Simulation summary

Q: What does DFT-r2SCAN give for ordered W₀.₅Mo₀.₅N in P-3m1, trigonal?
A: The DOS within ~0.2 eV of E_F is 0.428 states/eV per atom and the mean Fermi speed is 7.515 10⁵ m/s.

Task: estimate the rev-vdW-DF2 result for CrSSe in P3m1 (-3% biaxial strain in the (0001) plane).
Answer: DOS within ~0.2 eV of E_F 0.625 states/eV per atom, mean Fermi speed 2.860 10⁵ m/s, spin polarization P close to the Fermi level 81.67 %, largest local spin magnetic moment μ_spin 2.288 μ_B, strain energy 14.79 meV per atom and average in-plane normal stress (+ tensile, − compressive) -4.261 GPa

Task: estimate the DFT-PBEsol result for WSi₄C₅ in R3m, rhombohedral.
Answer: DOS within ~0.2 eV of E_F 0.174 states/eV per atom

Q: What does LAK give for Zr₂NbO₆ in I4/mmm, tetragonal (ε_biax = +3.6% in the (110) plane)?
A: The DOS within ~0.2 eV of E_F is 0.561 states/eV per atom.

Q: What does DFT (LDA) give for W₂Ni in Fm-3m, cubic?
A: The DOS within ~0.2 eV of E_F is 1.234 states/eV per atom and the mean Fermi speed is 3.666 10⁵ m/s.

Q: What does DFT-PBEsol give for an isolated sheet of GaSbSe₂Te?
A: The DOS within ~0.2 eV of E_F is 0.341 states/eV per atom.

Q: What does r²SCAN+rVV10 give for ordered Ge₀.₅SiSn₀.₅C in Imm2, orthorhombic?
A: The DOS within ~0.2 eV of E_F is 0.232 states/eV per atom.

Q: What does DFT-PBE give for Ti2MoN3 in Immm (at 4 GPa)?
A: The DOS within ~0.2 eV of E_F is 0.467 states/eV per atom.

Task: estimate the rSCAN result for Co in Fm-3m, cubic.
Answer: DOS within ~0.2 eV of E_F 0.696 states/eV per atom, mean Fermi speed 5.224 10⁵ m/s, spin polarization P close to the Fermi level -63.25 % and largest local spin magnetic moment μ_spin 1.934 μ_B
Experimentally, Co (cubic close-packed (fcc), nanocrystalline, Fm-3m) has an ordered moment of 1.8 μB (film, 21.6 nm, for Co, 300 K, SQUID magnetometry).

Task: estimate the vdW-DF-C09 result for Zr₅C₂N₃ in R-3m, rhombohedral.
Answer: DOS within ~0.2 eV of E_F 0.250 states/eV per atom

Q: What does DFT-PBE give for TiSi₂ in Immm, orthorhombic?
A: The DOS within ~0.2 eV of E_F is 0.476 states/eV per atom and the mean Fermi speed is 5.873 10⁵ m/s.

Task: estimate the DFT-PBEsol result for ordered Hf₀.₅Zr₀.₂₅Ti₀.₂₅Si in Pm, monoclinic (ε_biax = -1.5% in the (100) plane).
Answer: DOS within ~0.2 eV of E_F 0.276 states/eV per atom, strain energy 8.131 meV per atom and average in-plane normal stress (+ tensile, − compressive) -5.325 GPa

Task: estimate the WC result for RuIr in Pm-3m (on the lattice of RuTa).
Answer: DOS within ~0.2 eV of E_F 1.818 states/eV per atom, mean Fermi speed 3.525 10⁵ m/s, spin polarization P close to the Fermi level -4.97 % and largest local spin magnetic moment μ_spin 0.897 μ_B

Task: estimate the DFT-r2SCAN result for MnSnBi in Fmmm (-1.5% biaxial strain in the (010) plane).
Answer: DOS within ~0.2 eV of E_F 0.558 states/eV per atom, spin polarization P close to the Fermi level -31.23 % and largest local spin magnetic moment μ_spin 3.622 μ_B

Task: estimate the DFT-PBEsol result for WSiC₂ in P6₃mc, hexagonal (ε_biax = -2% in the (0001) plane).
Answer: DOS within ~0.2 eV of E_F 0.427 states/eV per atom and average in-plane normal stress (+ tensile, − compressive) -10.67 GPa

Task: estimate the DFT-r2SCAN result for AuI in Cmcm.
Answer: DOS within ~0.2 eV of E_F 0.312 states/eV per atom

Task: estimate the DFT-PBE result for BAlNSb in Pmm2, orthorhombic (under an applied pressure of 12 GPa).
Answer: DOS within ~0.2 eV of E_F 0.212 states/eV per atom and mean Fermi speed 7.822 10⁵ m/s

Q: What does DFT (LDA) give for 1T-TiSe₂ in P-3m1, trigonal (under an applied pressure of 2 GPa)?
A: The DOS within ~0.2 eV of E_F is 0.322 states/eV per atom and the mean Fermi speed is 4.710 10⁵ m/s.

Task: estimate the DFT-r2SCAN result for HfRhGe in P-62m (+2% biaxial strain in the (0001) plane, other dimensions held).
Answer: DOS within ~0.2 eV of E_F 0.629 states/eV per atom and average in-plane normal stress (+ tensile, − compressive) 7.471 GPa

Task: estimate the DFT-PBE result for AgZr₂ in I4/mmm, tetragonal (under an applied pressure of 3 GPa).
Answer: DOS within ~0.2 eV of E_F 0.673 states/eV per atom and mean Fermi speed 4.106 10⁵ m/s

Q: What does rev-vdW-DF2 give for ordered Ta₀.₅Nb₀.₅OS in Cm, monoclinic (ε_biax = +1.6% in the (100) plane)?
A: The DOS within ~0.2 eV of E_F is 0.435 states/eV per atom.

Q: What does DFT-PBEsol give for TaWC2 in P4/mmm (+0.75% biaxial strain in the (001) plane)?
A: The DOS within ~0.2 eV of E_F is 0.399 states/eV per atom, the mean Fermi speed is 8.316 10⁵ m/s and the average in-plane normal stress (+ tensile, − compressive) is 6.723 GPa.

Q: What does DFT-PBE give for perovskite-type Mn₄C (ε_biax = -1% in the (111) plane) (remark: doubtful)?
A: The DOS within ~0.2 eV of E_F is 0.775 states/eV per atom, the largest local spin magnetic moment μ_spin is 3.259 μ_B, the strain energy is 2.684 meV per atom and the average in-plane normal stress (+ tensile, − compressive) is -4.149 GPa.

Task: estimate the DFT-PBE result for ordered PtSn₀.₅Si₀.₅ in Pmn2₁, orthorhombic.
Answer: DOS within ~0.2 eV of E_F 0.281 states/eV per atom